Calculated properties

When an As dopant on a S site (site 3 of 3) in Cd6S5Se in Pmmm (site fraction 1/20) is calculated with DFT-r2SCAN, the unit cell dimension a is 3.885 angstrom, the length of lattice vector b is 5.505 angstrom, the c-axis length is 11.69 angstrom, the average distance from the dopant site to its 6 nearest neighbors is 2.776 angstrom and the ΔV/V (per-atom volumes) is 0.520 %.
When a Br dopant on a Se site (next to 1 Ag and 3 Cr) in chromium silver zinc selenide (Cr4AgZnSe8) in I-4m2 (site fraction 1/16) is calculated with DFT-r2SCAN, the unit cell dimension a is 7.524 angstrom, the c-axis length is 10.65 angstrom, the average distance from the dopant site to its 4 nearest neighbors is 2.660 angstrom and the ΔV/V (per-atom volumes) is 1.024 %.
We ran DFT-HSE06 on Hg3AsS4Cl in P63mc and found that its unit cell dimension a is 7.491 angstrom and its c-axis length is 9.808 angstrom. As measured, it has a = 7.45, c = 9.022 Å (single crystal, 293 K, single-crystal X-ray diffraction).
We ran DFT-r2SCAN on Si substituting for Ge (site 4 of 4) in Y3Fe2Ge7 in P2/m (1 in 14) and found that its unit cell dimension a is 4.180 angstrom, its length of lattice vector b is 4.185 angstrom, its c-axis length is 12.64 angstrom, its average distance from the dopant site to its 2 nearest neighbors is 2.218 angstrom and its ΔV/V (per-atom volumes) is -0.668 %.
When an Al dopant on a Pb site (site 1 of 4) in Pb7S5Se2 in P-1 (site fraction 1/14) is calculated with DFT-r2SCAN, the unit cell dimension a is 4.240 angstrom, the length of lattice vector b is 9.518 angstrom, the c-axis length is 10.46 angstrom, the average distance from the dopant site to its 6 nearest neighbors is 2.760 angstrom and the ΔV/V (per-atom volumes) is -0.688 %.
We ran DFT-PBEsol on a Ti dopant on a Ga site in intermetallic MnGa4 in R-3m (site fraction 1/24) and found that its unit cell dimension a is 7.811 angstrom, its c-axis length is 4.780 angstrom, its average distance from the dopant site to its 2 nearest neighbors is 2.499 angstrom and its ΔV/V (per-atom volumes) is 0.454 %.
We ran DFT-PBEsol on Mo substituting for Cr in CrIr5 in Cmmm (1 in 6) and found that its unit cell dimension a is 3.800 angstrom, its length of lattice vector b is 11.38 angstrom, its c-axis length is 3.810 angstrom, its average distance from the dopant site to its 12 nearest neighbors is 2.685 angstrom and its ΔV/V (per-atom volumes) is 0.729 %.
We ran DFT-r2SCAN on In substituting for Hg (site 3 of 3) in Cd2Hg3Zn2Te7 in P1 (1 in 6) and found that its unit cell dimension a is 4.561 angstrom, its length of lattice vector b is 10.25 angstrom, its c-axis length is 11.22 angstrom, its average distance from the dopant site to its 4 nearest neighbors is 2.884 angstrom and its ΔV/V (per-atom volumes) is 1.246 %.
We ran DFT-r2SCAN on a Ta dopant on a Hf site in hafnium zirconium carbide (HfZr3C2) in P-3m1 (Ta doping level: 16.7%) and found that its unit cell dimension a is 6.615 angstrom, its c-axis length is 5.394 angstrom, its average distance from the dopant site to its 3 nearest neighbors is 2.177 angstrom and its ΔV/V (per-atom volumes) is -0.928 %.
When Zn substituting for Au in Cs5AuO2Se in P4/mmm (1 in 4) is calculated with DFT-r2SCAN, the unit cell dimension a is 5.913 angstrom, the c-axis length is 9.694 angstrom, the average distance from the dopant site to its 2 nearest neighbors is 1.749 angstrom and the ΔV/V (per-atom volumes) is 0.404 %.
When magnesium hafnium nitride (MgHf3N) in Cmcm is calculated with DFT-r2SCAN, the unit cell dimension a is 3.266 angstrom, the length of lattice vector b is 11.83 angstrom and the c-axis length is 9.186 angstrom.
When a Ni dopant on a Pt site in PtCuPS2 in Cmc21 (site fraction 1/6) is calculated with DFT-r2SCAN, the unit cell dimension a is 3.659 angstrom, the length of lattice vector b is 15.68 angstrom, the c-axis length is 5.711 angstrom, the average distance from the dopant site to its 6 nearest neighbors is 2.334 angstrom and the ΔV/V (per-atom volumes) is -1.279 %.